Calculated properties

[GFN1-xTB (tight binding)] zincblende GaAs, (111) in-plane biaxial strain of -1.5%: mean atomic volume = 24 Å3/atom; vs measured: unstrained GaAs (F-43m): volume = 22.59 Å³/atom (diffraction)
[DFT-PBEsol] rhombohedral Al4C3 (space group R-3m), +1.6% uniaxial strain along [0001]: mean atomic volume = 12 Å3/atom; vs measured: unstrained Al4C3 (R-3m): volume = 11.42 Å³/atom (diffraction)
[DFT-PBEsol] HgMg₃Se₄ (space group P4̄3m, No. 215): lattice parameter a = 5.985 angstrom, theoretical density = 4.564 g/cm^3, average distance from each atom to its closest neighbor = 2.581 angstrom
[CHGNet 0.3.0 (machine-learned potential)] WC-type NbN (space group P-6m2), -2% uniaxial strain along [11-20]: mean atomic volume = 11 Å3/atom; vs measured: unstrained NbN (P-6m2): volume = 10.44 Å³/atom (diffraction)
[DFT-PBE] W2AgPt (space group Pmm2): electronic density of states near the Fermi level (within about 0.2 eV) = 0.548 states/eV per atom, average Fermi velocity = 3.978 10⁵ m/s
[DFT-PBEsol] CaF2-type Ga₂Pt, (110) in-plane biaxial strain of -1%: theoretical density = 10.80 g/cm^3, average distance from each atom to its closest neighbor = 2.551 angstrom, shortest Ga–X distance (X in the first shell) = 2.551 angstrom, maximum first-shell bond length around gallium = 2.563 angstrom
[DFT-PBEsol] TaMo2 (space group Fmmm): incompressibility = 258 GPa
[DFT-r2SCAN] hexagonal Na₃Sb: CBM effective mass = 0.12 m_0
[DFT-PBEsol] hcp Cd (space group P6₃/mmc, No. 194): mean atomic volume = 21 Å3/atom; vs measured: volume = 21.59 Å³/atom (diffraction)
[AM05] AgMo (space group P4/nmm, No. 129), using the ZrAg cell parameters: electronic density of states near the Fermi level (within about 0.2 eV) = 0.982 states/eV per atom, average Fermi velocity = 3.668 10⁵ m/s
[DFT-PBEsol] HfSiC2 (space group P3m1), +1% uniaxial strain along [1-100]: average strain perpendicular to the loading direction = -0.315 %
[DFT-HSE06] BSb (space group F-43m): calculated Eg (direct) = 3.605 eV
[DFT-PBEsol] Li3Sb (space group Fm-3m): mh* (harmonic average over directions) = 0.276 m_0, Hill-averaged shear modulus GH = 27.69 GPa, aggregate Young's modulus Y (VRH) = 65.27 GPa, elastic stiffness constant C11 = 48.58 GPa, elastic stiffness constant C12 = 26.50 GPa
[DFT-PBEsol] IrRu₂ (space group P3̄m1, No. 164): mean atomic volume = 14 Å3/atom
[DFT-r2SCAN] 2H-SiC (space group P6₃mc, No. 186), (101̄0)-plane biaxial strain: -2.25%, cell clamped out of plane: calculated energy band gap = 2.6 eV; vs measured: unstrained SiC (2H, P63mc): band gap = 3.3 eV
[DFT-PBEsol] TiMg₂SiO₆ (space group R3, No. 146): polycrystalline transverse sound velocity = 5.139 km s⁻¹, elastic-constant Debye temperature TD = 804.1 K